First-principles data

r2SCAN meta-GGA gives monoclinic HgBa2O2Br2 (C2/m) (+1.2% [001] uniaxial strain) (remark: without LO-TO splitting) a top zone-centre optical mode of 584 cm-1.
Stillinger-Weber (force field) gives HgZn3SeTe3 (Amm2) (remark: without LO-TO splitting) a top zone-centre optical mode of 298 cm-1.
HSE06 hybrid DFT predicts that rhombohedral Mo4Nb (R-3m) (remark: without LO-TO splitting) has a top zone-centre optical mode of 253 cm-1.
r2SCAN+rVV10 gives rhombohedral Ge3Te4 (R-3m) (remark: without LO-TO splitting) a top zone-centre optical mode of 203 cm-1.
PET-OMat-S (machine-learned potential) gives orthorhombic CuW5 (Cmmm) (remark: without LO-TO splitting) a top zone-centre optical mode of 194 cm-1.
PET-OMAD-S (machine-learned potential) predicts that orthorhombic ordered WSi0.5Ge0.5 (Pmmm) (at the lattice parameters of Ti2SiGe) (remark: without LO-TO splitting) has a top zone-centre optical mode of 298 cm-1.
PET-OMat-S+D3(BJ) (machine-learned potential) gives orthorhombic CuC4N3 (Ima2) (at the lattice parameters of AgC4N3) (remark: without LO-TO splitting) a top zone-centre optical mode of 2193 cm-1.
PET-OMat-S (machine-learned potential) predicts that orthorhombic CoIr2Ru2 (Immm) (remark: without LO-TO splitting) has a top zone-centre optical mode of 231 cm-1.
r2SCAN meta-GGA predicts that rhombohedral AuNaICl (R3m) (remark: without LO-TO splitting) has a top zone-centre optical mode of 303 cm-1.
r2SCAN+D3(BJ) gives trigonal HfSi4C5 (P3m1) (remark: without LO-TO splitting) a top zone-centre optical mode of 917 cm-1.
PET-MAD-S 1.6 (machine-learned potential) predicts that tetragonal PdMo2Hf3 (P4/mmm) (remark: without LO-TO splitting) has a top zone-centre optical mode of 201 cm-1.
SG4 predicts that LaPdTe (P-6m2) (remark: without LO-TO splitting) has a top zone-centre optical mode of 197 cm-1.
MACE-MPA-0 (machine-learned potential) predicts that tetragonal zircon BiVO4 (I41/amd) (+1.6% uniaxial strain along [100], other dimensions held) (remark: without LO-TO splitting) has a top zone-centre optical mode of 853 cm-1. Measurements on unstrained BiVO4 (I41/amd) find a highest zone-centre phonon of 858 cm⁻¹ (Raman).
DFT (PBEsol) gives tetragonal TlRh2CaSi (I4mm) (at p = 5 GPa) (remark: without LO-TO splitting) a top zone-centre optical mode of 403 cm-1.
rev-vdW-DF2 predicts that triclinic PN2Br5 (P1) (remark: without LO-TO splitting) has a top zone-centre optical mode of 2321 cm-1.
PET-OMat-S (machine-learned potential) predicts that triclinic ordered Sr0.5Ca0.5Sb2 (P-1) ((001)-plane biaxial strain: -1%) (remark: without LO-TO splitting) has a top zone-centre optical mode of 163 cm-1.
r2SCAN meta-GGA predicts that BaLu2O4 (Cmcm) (remark: without LO-TO splitting) has a top zone-centre optical mode of 599 cm-1.
r2SCAN meta-GGA gives stannite HgCu2GeS4 (I-42m) (-2.25% [110] uniaxial strain) (remark: without LO-TO splitting) a top zone-centre optical mode of 378 cm-1.
r2SCAN meta-GGA predicts that orthorhombic TaSi2 (tantalum disilicide) (Fddd) ([100]–[001] shear strain: +2.25%) (remark: without LO-TO splitting) has a top zone-centre optical mode of 443 cm-1.
DFT (PBEsol) gives rhombohedral Zn3Be2S2Se3 (R3m) (remark: without LO-TO splitting) a top zone-centre optical mode of 586 cm-1.
HISS gives cubic AlYLaAg (F-43m) (remark: without LO-TO splitting) a top zone-centre optical mode of 215 cm-1.
DFT (PBEsol) predicts that orthorhombic zinc germanium nitride ((001)-plane biaxial strain: +2.25%) (remark: without LO-TO splitting) has a top zone-centre optical mode of 741 cm-1. As measured, unstrained ZnGeN2 (Pna21) has a highest zone-centre phonon of 785.9 cm⁻¹ (single crystal, polarized micro-Raman).
rVV10 gives trigonal ordered Ga0.875Al0.125S (P3m1) (+0.5% [11-20] uniaxial strain) (remark: without LO-TO splitting) a top zone-centre optical mode of 434 cm-1.
r2SCAN meta-GGA predicts that rhombohedral LaAlO3 (R-3c) (+2.25% shear strain between [1-100] and [11-20]) (remark: without LO-TO splitting) has a top zone-centre optical mode of 766 cm-1.
DFT (PBEsol) predicts that tetragonal HgBeGeSe4 (I-4) (remark: without LO-TO splitting) has a top zone-centre optical mode of 492 cm-1.
r2SCAN meta-GGA predicts that MgAg2SiS4 (I-4) (remark: without LO-TO splitting) has a top zone-centre optical mode of 497 cm-1.
PET-OMat-S (machine-learned potential) gives La5YAu4In2 (I4mm) (remark: without LO-TO splitting) a top zone-centre optical mode of 140 cm-1.
MACE-MPA-0 (machine-learned potential) predicts that rhombohedral ordered Hg0.2Zn0.8Te (R3m) (uniaxially strained by +3% along [1-100], zero transverse strain) (remark: without LO-TO splitting) has a top zone-centre optical mode of 173 cm-1.
DFT (PBEsol) gives monoclinic B4N2AsP (Pm) (at p = 4.5 GPa) (remark: without LO-TO splitting) a top zone-centre optical mode of 1033 cm-1.
PET-MAD-S 1.6 (machine-learned potential) gives CsBrCl2 (R-3m) (remark: without LO-TO splitting) a top zone-centre optical mode of 262 cm-1.
DFT (PBEsol) predicts that orthorhombic In4GaP2As3 (Imm2) ((001) biaxial strain, ε∥ = +3%, ε⊥ = 0) (remark: without LO-TO splitting) has a top zone-centre optical mode of 297 cm-1.
MACE-MPA-0 (machine-learned potential) predicts that tetragonal Cu2CaGeSi (I4mm) (remark: without LO-TO splitting) has a top zone-centre optical mode of 321 cm-1.